An isolated sheet of W2MoS5Se (-0.5% uniaxial strain along a shortest lattice vector) was studied in DFT-PBEsol, where its lattice constant a equals 5.452 Å, its lattice constant b equals 9.503 Å, its mean distance to the nearest neighbour equals 2.405 Å, its height between the outermost atoms equals 3.292 Å, its shortest distance from S to its first shell of neighbours equals 2.389 Å and its longest distance from S to its first shell of neighbours equals 2.401 Å. When Rb2Cr2O7 (C2/c) is measured, a = 13.33, b = 7.55, c = 7.73 Å (X-ray diffraction, on the paper's own axes). When Rb2Cr2O7 (triclinic, P-1) is measured, the density is 3.125 g/cm³. Rb2Cr2O7 in No. 15 was studied in DFT (LDA), where its lattice constant a equals 12.92 Å, its lattice constant b equals 7.317 Å, its lattice constant c equals 7.477 Å, its density equals 3.637 g/cm³, its mean distance to the nearest neighbour equals 1.837 Å and its β of the conventional cell equals 91.81 °.